DFT results

Within DFT-PBEsol, LaLuSi2O7 (C2) is found to have an electron effective mass of 0.51 m_e. ScAlO3 (I4/mcm) was studied in DFT-r2SCAN, where its electron effective mass equals 1.19 m_e. Within PBE+D3(BJ), ZnAl2SiO6 (P-3m1) (at 1.5 GPa) is found to have an electron effective mass of 0.44 m_e. In the lab, SrTiO3 (Pm-3m) shows an electron mass of 1.5 mₑ (a cyclotron mass, at a low temperature, by quantum oscillations, on electron-doped single crystals). SrTiO3 (P4mm) was studied in DFT-PBEsol (remark: doubtful), where its electron effective mass equals 0.55 m_e.